DFT results

| Crystal | Space group | Functional | Result | lab value |
|---|---|---|---|---|
| Li2GeTe2 | P-3m1 | HSE06 | theoretical minimum direct energy gap 1.60 eV | - |
| rhombohedral BiCl6Cs2K | R-3, no. 148 | HSE06 | theoretical minimum direct energy gap 4.97 eV | BiCl6Cs2K (Fm-3m): optical gap = 3.35 eV (powder, diffuse reflectance) |
| tetragonal CaN2Ti | I-42d, no. 122 | HSE06 | theoretical minimum direct energy gap 3.83 eV | - |
| SrIBrF | C2/m | HSE06 | theoretical minimum direct energy gap 2.86 eV | - |
| MgZnSi2O6 | Pbca | HSE06 | theoretical minimum direct energy gap 5.96 eV | - |
| triclinic GaNaO5Zn3 | P1, no. 1 | HSE06 | theoretical minimum direct energy gap 3.13 eV | - |
| monoclinic ClTe | C2/m, no. 12 | HSE06 | theoretical minimum direct energy gap 1.64 eV | - |
| Li4SrP2 | R-3m | HSE06 | theoretical minimum direct energy gap 2.48 eV; theoretical density 2.39 g/cm3; E_hull (compound itself excluded from the hull) -14 meV/atom | - |
| rhombohedral BiLiTe2 | R-3m, no. 166 | r²SCAN+rVV10 | theoretical minimum direct energy gap 1.43 eV | - |
| tetragonal Au2BaO4 | I4_1/a, no. 88 | HSE06 | theoretical minimum direct energy gap 3.12 eV | - |
| cubic tungsten trioxide | Fd-3m, no. 227 | HSE06 | theoretical minimum direct energy gap 4.27 eV | WO3 (P21/c): smallest direct gap = 3.5 eV (direct optical gap, photoelectrochemical) |
| triclinic ClO28Re7Sr4 | P1, no. 1 | HSE06 | theoretical minimum direct energy gap 3.58 eV | - |